DFT results

Q: What does PBEsol give for NbAlSr2O6 in No. 225 (+2.4% uniaxial strain parallel to [111])?
A: The theoretical electronic band gap is 2.96 eV.

Task: estimate the WC result for In2Zr6N in No. 123 (+1% uniaxial strain parallel to [110]).
Answer: theoretical electronic band gap 0.00 eV

When unstrained BiNbO4 (Pnna) is measured, the band gap is 3.08 eV (powder, diffuse reflectance).
Task: estimate the HSE06 result for BiNbO4 in Cmcm (on the lattice of BiVO4).
Answer: theoretical electronic band gap 3.27 eV

Task: estimate the DD-RSH-CAM result for C38H22 in P21/c.
Answer: theoretical electronic band gap 2.70 eV

Task: estimate the TM result for Mn2Lu2O3Se2 in No. 139 (cell parameters taken from Lu2Fe2O3Se2).
Answer: theoretical electronic band gap 0.00 eV

Task: estimate the r2SCAN+rVV10 result for CO2-III in No. 64 (under an applied pressure of 4 GPa).
Answer: theoretical electronic band gap 6.93 eV

As measured, unstrained InS (orthorhombic, Pnnm) has a band gap of 1.9 eV.
Task: estimate the DD-RSH-CAM result for InS in No. 58 (-3% uniaxial strain parallel to [100]).
Answer: theoretical electronic band gap 2.37 eV

Task: estimate the HSE06 result for Zn3Mg3Se2Te4 in No. 156.
Answer: theoretical electronic band gap 2.27 eV

Task: estimate the r2SCAN result for Ga4CdP4Se in No. 160 (cell parameters taken from CdGa4As4Se).
Answer: theoretical electronic band gap 1.03 eV

Q: What does r2SCAN give for Ga3Al3Ag8 in No. 6 (Pm-ordered, unlike-pair fraction 58%)?
A: The theoretical electronic band gap is 0.00 eV.

Task: estimate the LDA result for V5Ge in No. 65.
Answer: theoretical electronic band gap 0.00 eV

Measurements on unstrained ZnSiP2 (chalcopyrite, I-42d) find a band gap of 2.07 eV (pseudodirect).
Task: estimate the GW (G₀W₀@r2SCAN) result for chalcopyrite ZnSiP2 (ε_biax = -2.4% in the (110) plane, all other strains zero).
Answer: theoretical electronic band gap 1.81 eV

Q: What does HSE06 give for AgZrHf in No. 129?
A: The theoretical electronic band gap is 0.00 eV.

Q: What does HSE06 give for BeAu2GeSe4 in Ama2 (on the lattice of BeAg2GeSe4)?
A: The theoretical electronic band gap is 0.00 eV.

Q: What does PBEsol give for Ta2In4O11 in No. 2?
A: The theoretical electronic band gap is 1.70 eV.

Q: What does r2SCAN+rVV10 give for CoTaSe5 in No. 63 (+1.5% uniaxial strain parallel to [100])?
A: The theoretical electronic band gap is 0.00 eV.

Q: What does HSE06+D3 give for C10H12N2O8Se2 in No. 2 (cell parameters taken from C10H12N2O8S2)?
A: The theoretical electronic band gap is 5.23 eV.

Q: What does revM06 give for GaMgF5 in No. 15 (-3.6% biaxial strain parallel to (100))?
A: The theoretical electronic band gap is 10.57 eV.

Q: What does HSE06 give for In2Ca6O in No. 225 (+2% biaxial strain parallel to (110))?
A: The theoretical electronic band gap is 0.00 eV.

Q: What does OFR2 give for Pt3NiTe4 in No. 69 (+2% biaxial strain parallel to (001))?
A: The theoretical electronic band gap is 0.00 eV.

Q: What does PBEsol give for In2CuAu2Ag in No. 156?
A: The theoretical electronic band gap is 0.00 eV.

Task: estimate the HSE06 result for AgPt in No. 227.
Answer: theoretical electronic band gap 0.00 eV

Task: estimate the MN15 result for NbRbO3 in No. 160 (cell parameters taken from KNbO3).
Answer: theoretical electronic band gap 5.40 eV

Task: estimate the rev-vdW-DF2 result for SbSe2 in C2/m (started as C2/m).
Answer: theoretical electronic band gap 0.49 eV

Task: estimate the HSE06 result for GaInAu4Ag2Mg4 in No. 10.
Answer: theoretical electronic band gap 0.00 eV

Task: estimate the r2SCAN+D3(BJ) result for COS in No. 160.
Answer: theoretical electronic band gap 5.11 eV

Q: What does HSE06+D3(BJ) give for TiNbMo2S8 in P-6m2 (on the lattice of ZrNbMo2S8)?
A: The theoretical electronic band gap is 0.00 eV.

Experiment gives ZnLiNaS2 (alloy, P-3m1) a band gap of 3.41 eV (UV-Vis transmission).
Q: What does HSE12 give for ZnLiNaS2 in No. 156?
A: The theoretical electronic band gap is 3.40 eV.

Q: What does PBEsol+D3(BJ) give for Lu2CCl2 in No. 166?
A: The theoretical electronic band gap is 0.80 eV.

Task: estimate the GW (G₀W₀@PBEsol) result for O3-CoNaO2 (+1% uniaxial strain parallel to [1-100]).
Answer: theoretical electronic band gap 1.65 eV

Task: estimate the PBEsol result for InAuNi2 in No. 216.
Answer: theoretical electronic band gap 0.00 eV

Experimentally, unstrained RhAs (B31, Pnma) has a band gap of 0 eV (a metal, no gap).
Q: What does LDA (VWN) give for RhAs in P63/mmc (on the lattice of CoAs)?
A: The theoretical electronic band gap is 0.00 eV.